Computed values

Within r2SCAN+D4, magnesium thiogallate in No. 15 is found to have a static dielectric constant of 9.2.
Within B3LYP, Zn3In2S6 in P3m1 is found to have a formation energy of -0.79 eV/atom.
Within HSEsol, monoclinic sodium nickel oxide is found to have a bulk modulus of 140 GPa. Experimentally, it has a bulk modulus of 119.6 GPa (monoclinic Jahn-Teller distorted layered, 290 K, high-pressure neutron powder diffraction).
Cs2ZnGe3S8 in P21/c was studied in BLYP, where its volume equals 34.2 Å³/atom. In experiments on it, the volume is 27.55 Å³/atom (293 K, diffraction).
Within PBE+U, barium manganite in No. 186 is found to have a static dielectric constant of 22.1.
chalcopyrite AgGaS2 in I-42d was studied in RPBE, where its static dielectric constant equals 10.8. Experiment gives it a static permittivity of 8.41 (average over crystal directions).
Eu<sub>3</sub>Fe<sub>5</sub>O<sub>12</sub> garnet was studied in LDA, where its isotropic shear modulus equals 61.0 GPa, its isotropic Young's modulus equals 160 GPa, its isotropic Poisson's ratio equals 0.307, its elastic constant C11 equals 222 GPa, its elastic constant C12 equals 96.4 GPa and its elastic constant C13 equals 96.4 GPa. As measured, Eu3Fe5O12 (Ia-3d) has a shear modulus of 74.5 GPa (garnet, 298 K, Hill average of single-crystal stiffnesses), a Young's modulus of 192.6 GPa (garnet, 298 K, Hill average of single-crystal stiffnesses), a Poisson's ratio of 0.293 (garnet, 298 K, Hill average of single-crystal stiffnesses), a C11 of 251 GPa (garnet, single crystal, 300 K) and a C12 of 107 GPa (ultrasonic velocities).
Within PBE0, Nb<sub>2</sub>AlC MAX phase (remark: without LO-TO splitting) is found to have a highest zone-center phonon frequency of 669 cm-1.
Within optB86b-vdW, CdP4 in P21/c is found to have a formation energy of -0.08 eV/atom.
Within r2SCANh, MgNi3C in Pm-3m is found to have a formation energy of -0.11 eV/atom.
Within PBE, silicon hexaboride in No. 221 is found to have a volume of 10.1 Å³/atom. As measured, it has a volume of 10.06 Å³/atom (diffraction).
Be3Mn4Si3O12S in P-43n was studied in r²SCAN, where its bulk modulus equals 120 GPa. Experiment gives it a bulk modulus of 111 GPa (helvite, single crystal, single-crystal compression).
gallium arsenide (structure relaxed at the r²SCAN level) was studied in r2SCAN with independent particles and HSE06's gap, where absorption reaches 1 per μm, where its calculated optical gap equals 1.40 eV. In experiments on it, the band gap is 1.43 eV (sphalerite, at Γ).
half-Heusler titanium cobalt antimonide was studied in HSEsol, where its volume equals 16.0 Å³/atom.
alunite (KAl<sub>3</sub>(SO<sub>4</sub>)<sub>2</sub>(OH)<sub>6</sub>) was studied in PBEsol, where its lattice constant a equals 6.999 Å and its lattice constant c equals 17.111 Å. Measurements on KAl3(SO4)2(OH)6 (R-3m) find a = 6.97, c = 17.27 Å (alunite).
Within r2SCAN+rVV10, Ta4AlC3 in P63/mmc (remark: the same as without the splitting, since it is a metal in r²SCAN+rVV10) is found to have a highest phonon at Γ with LO-TO splitting of 686 cm⁻¹.
Within vdW-DF3-opt2, chromium(II) orthosilicate in No. 70 is found to have a spin moment of Cr of 2.54 μB.
Within revPBE+D3, holmium manganite in No. 185 is found to have a volume of 12.3 Å³/atom. When HoMnO3 (P63cm) is measured, the volume is 12.43 Å³/atom (diffraction).
Within vdW-DF-cx, beta-cesium sulfate is found to have a calculated band gap of 5.49 eV.
Within HSE06, vanadium(III) chloride in No. 148 is found to have a net magnetic moment of 0.50 μB/atom.
Within AM05, tetragonal trinickel phosphide is found to have a spin moment of Ni of 0.00 μB.
LiNb3O8 in P21/c was studied in revPBE+D3 (remark: of the electrons alone, at long wavelengths), where its refractive index equals 2.36 and its birefringence equals 0.112.
Within LDA, FeSi-type rhenium monosilicide is found to have a volume of 13.3 Å³/atom. Measurements on it find a volume of 13.61 Å³/atom (diffraction).
Within OFR2, PbBi2S4 in Pnma is found to have a volume of 24.6 Å³/atom. As measured, it has a volume of 25.19 Å³/atom (diffraction).
calcium metagermanate perovskite in No. 62 was studied in r2SCAN+D4, where its formation energy equals -2.52 eV/atom. In the lab, CaGeO3 (triclinic, P-1) shows a formation enthalpy of -1285.3 kJ/mol (298 K).
Tl<sub>3</sub>AsS<sub>4</sub> fangite was studied in optB86b-vdW, where its volume equals 27.4 Å³/atom. Experimentally, it has a volume of 27.39 Å³/atom (diffraction).
Within r2SCANh, BaMn2As2 in I4/mmm is found to have a calculated band gap of 1.18 eV. In the lab, it shows a band gap of 0.86 eV (single crystal, infrared transmission).
cubic cesium silver antimony chloride (after r2SCAN+rVV10 structural relaxation) was studied in HISS, where its calculated least direct gap equals 3.67 eV.
danburite (CaSi<sub>2</sub>B<sub>2</sub>O<sub>8</sub>) was studied in HSE06+D3, where its volume equals 10.3 Å³/atom. Experimentally, it has a volume of 10.45 Å³/atom (298 K, diffraction).
Within HSEsol, BaV<sub>2</sub>O<sub>6</sub>·H<sub>2</sub>O in No. 19 is found to have a volume of 13.3 Å³/atom.
Within vdW-DF3-opt2, rhombohedral bismuth triiodide is found to have a formation energy of -0.44 eV/atom. In experiments on it, the formation enthalpy is -151 kJ/mol (298 K).
Within G0W0 from r2SCAN, Tl<sub>4</sub>Nb<sub>2</sub>S<sub>11</sub> in No. 2 (after r2SCAN+rVV10 structural relaxation) is found to have a calculated least direct gap of 2.11 eV.